Simulation summary

crystal & symmetry & case & lab value & theory & atomic volume [Å³/atom] \\
\hline
C$_{14}$H$_8$N$_2$Se$_3$ & #29 & pressure: 4 GPa & C14H8N2Se3 (Pca21) at ambient pressure: volume 12.67 Å³/atom (296 K, diffraction) & HSE06+D3 & 10 \\
MgRb$_2$H$_4$ & #139 & - & - & MACE-MPA-0 (machine-learned potential) & 18 \\